{"formula": "NiCoFe", "sg": "Imm2", "xc": "MEAM (force field)", "remark": "without LO-TO splitting", "top zone-centre optical mode [1/cm]": 286}
{"formula": "ordered Sn₀.₂₅Si₀.₂₅Ge₀.₅", "sg": "P4̄m2", "xc": "PW91", "near-Fermi-level density of states (DOS, window half-width ≈ 0.4 eV) [states/eV per atom]": 0.052, "mixing energy relative to SiGe and SnGe in the F4̄3m structure [meV atom⁻¹]": 45.12}
{"formula": "LuInO3", "sg": "R-3", "xc": "GGA-PBEsol", "E_form [eV per atom]": -2.61}
{"formula": "HfGeO4", "sg": "I41/a", "case": "(101) surface, 8.8 Å film", "xc": "r²SCAN", "remark": "doubtful: it includes the strain energy of another functional's geometry", "surface energy σ [J/m^2]": 1.80}
{"formula": "matlockite-type BaFBr", "sg": "P4/nmm", "case": "neutral Ba vacancy, 24-atom cell, from the pure elements", "xc": "SevenNet-0 (machine-learned potential)", "formation enthalpy [eV]": 8.03}
{"formula": "CdPbTe₂", "sg": "R3m", "case": "two-dimensional (2D) nanosheet, 2 layers", "xc": "r2SCAN+D3(BJ)", "remark": "doubtful", "electron affinity χ [eV]": 4.29}
{"formula": "In₂TeP", "sg": "R3̄m", "case": "Se(P) defect, 1 in 7", "xc": "LDA", "near-Fermi-level density of states (DOS, window half-width ≈ 0.4 eV) [states/eV per atom]": 0.253}
{"formula": "beta-Si₃N₄", "case": "Siᵢ⁰ defect, 28-atom cell, Si-rich", "xc": "PET-OMat-S (machine-learned potential)", "formation enthalpy [eV]": 6.24}
{"formula": "Nb₂Li₁₆N₈O", "sg": "R3̄", "case": "Na(Li) defect (next to 5 Li and 4 N), 1 in 16", "xc": "GGA-PBE", "calculated largest E_g near the Fermi energy [eV]": 3.293, "calculated E_gap (HOMO-LUMO) [eV]": 3.293}
{"formula": "ordered Ge₀.₂₅Si₀.₇₅", "sg": "P3m1", "case": "V(Ge)⁰ defect, 36-atom cell, Ge-rich", "xc": "GGA-PBE", "formation enthalpy [eV]": 3.04}
{"formula": "Al₄P₂AsSb", "sg": "Pmm2", "xc": "PW91", "remark": "doubtful: it includes the strain energy of another functional's geometry", "E_form [eV per atom]": -0.48}
{"formula": "orthorhombic CoMnSi(100)", "sg": "Pnma", "case": "11.4 Å film", "xc": "CHGNet 0.3.0 (machine-learned potential)", "surface energy σ [J/m^2]": 1.28}
{"formula": "WMoSe4", "sg": "P-6m2", "case": "Sc substituting for W, 1 in 4", "xc": "rev-vdW-DF2", "calculated largest E_g near the Fermi energy [eV]": 0.340, "calculated E_gap (HOMO-LUMO) [eV]": 0.000, "measured": "Mo0.5W0.5Se2 (monolayer, P63/mmc): optical gap = 1.57 eV (monolayer, 300 K, photoluminescence)"}
{"formula": "SnZnMgGeO₆", "sg": "R3", "xc": "rigid-ion Morse (force field)", "C44 [GPa]": 55.18, "highest Γ-point phonon frequency of the simulation cell [1/cm]": 805.7, "ν_H": 0.300, "v_L (polycrystal) [km/s]": 6.765, "v_t (polycrystal) [km/s]": 3.618, "Debye characteristic temperature from elastic data [K]": 548.5}
{"formula": "Rh₄SrBaGe₄(010)", "sg": "C2/m", "case": "4.2 Å film", "xc": "GGA-PBEsol", "near-Fermi-level density of states (DOS, window half-width ≈ 0.2 eV) [states/eV per atom]": 0.648}
{"formula": "rock salt BaS(110)", "case": "20.2 Å film", "xc": "MACE-MPA-0 (machine-learned potential)", "surface energy σ [J/m^2]": 0.65}
{"formula": "MnP-type ZrTe", "sg": "Pnma", "xc": "GGA-PBEsol", "near-Fermi-level density of states (DOS, window half-width ≈ 0.2 eV) [states/eV per atom]": 0.394}
{"formula": "SnGeSc₂Te₅", "sg": "Cm", "xc": "GGA-PBEsol", "remark": "doubtful: it includes the strain energy of another functional's geometry", "mixing energy relative to Ge₂Sc₂Te₅ and Sn₂Sc₂Te₅ in the Cm structure [meV atom⁻¹]": 4.593}
{"formula": "ordered Cd₀.₅Zn₀.₅Se", "sg": "P4̄m2", "case": "V(Se)⁰ defect, 32-atom cell", "xc": "GGA-PBEsol", "average outward displacement of the defect's nearest neighbors [Å]": -0.134, "maximum displacement of a host atom from its unrelaxed position [Å]": 0.733}
{"formula": "beta-Y₂Si₂O₇(110)", "sg": "C2/m", "case": "16.1 Å film", "xc": "LDA", "electron affinity χ [eV]": 2.52}
{"formula": "HfSSe", "sg": "P3m1", "case": "sheet, 1 layer", "xc": "LDA", "remark": "doubtful", "E_vac − E_VBM [eV]": 5.94}
{"formula": "In₂ScY₃N₆", "sg": "Pmmm", "xc": "GGA-PBEsol", "v_L (polycrystal) [km/s]": 7.096, "v_t (polycrystal) [km/s]": 4.218, "Debye characteristic temperature from elastic data [K]": 586.8}
{"formula": "Heusler FeCo₂Ge(110)", "case": "8.0 Å film", "xc": "GGA-PBEsol", "average nearest-neighbor distance [Å]": 2.390, "height difference between the highest and lowest nuclei in the film [Å]": 6.281, "shortest interatomic distance [Å]": 2.338}
{"formula": "MoGeSi(010)", "sg": "Cmmm", "case": "16.2 Å film", "xc": "GGA-PBEsol", "remark": "doubtful: it includes the strain energy of another functional's geometry", "surface energy σ [J/m^2]": 1.96}